crystal, symmetry, experiment, functional, remark, bulk/shear modulus ratio, vl [km s⁻¹], vt [km s⁻¹], average sound velocity [km s⁻¹], Debye characteristic temperature [K], κ_min [W/(m·K)]
Sr2TaN3, "Cmc21, orthorhombic", -, r2SCAN meta-GGA, -, 2.74, 4.79, 2.37, 2.66, 298, 0.75
Sr2RhPdZn, "Imm2, orthorhombic", -, r2SCAN meta-GGA, "metallic, and in good metals electrons carry most of the heat", 2.22, 3.85, 2.04, 2.28, 238, 0.54
low-temperature 2H-BaMnO3, -, "BaMnO3 (15R hexagonal perovskite, R-3m): Debye temperature = 358 K (ceramic, calorimetric, relaxation calorimetry)", r2SCAN+U, -, 2.21, 4.56, 2.42, 2.71, 336, 0.91
C4H8Br2CdN8, P21/c, -, r2SCAN+rVV10, -, 2.26, 3.48, 1.84, 2.05, 267, 0.76
MnPd7, "Fm-3m, cubic", -, r2SCAN meta-GGA, "metallic, and in good metals electrons carry most of the heat", 3.06, 4.76, 2.27, 2.55, 309, 0.85
Hf4Rh5Pt, "C2/m, monoclinic", -, r2SCAN meta-GGA, "metallic, and in good metals electrons carry most of the heat", 2.77, 4.63, 2.29, 2.57, 300, 0.79
SrMg2Au2Zn2, "R-3m, rhombohedral", -, r2SCAN meta-GGA, "metallic, and in good metals electrons carry most of the heat", 2.46, 3.54, 1.82, 2.03, 217, 0.51
Zr2AgIn, "I4/mmm, tetragonal", -, r2SCAN meta-GGA, "metallic, and in good metals electrons carry most of the heat", 2.05, 4.50, 2.45, 2.73, 294, 0.69
La2NiSn4, "Amm2, orthorhombic", -, r2SCAN meta-GGA, "metallic, and in good metals electrons carry most of the heat", 1.74, 3.98, 2.27, 2.52, 252, 0.53
Ba8PdBi5, "I-4, tetragonal", -, r2SCAN+rVV10, "metallic, and in good metals electrons carry most of the heat", 2.15, 2.61, 1.40, 1.56, 135, 0.25
CrTa2O5N, "P21, monoclinic", -, r2SCAN+U, -, 2.01, 6.73, 3.68, 4.11, 546, 1.6
Nb3VSe6, P6322, -, r2SCAN meta-GGA, "metallic, and in good metals electrons carry most of the heat", 1.30, 5.00, 3.08, 3.40, 371, 0.83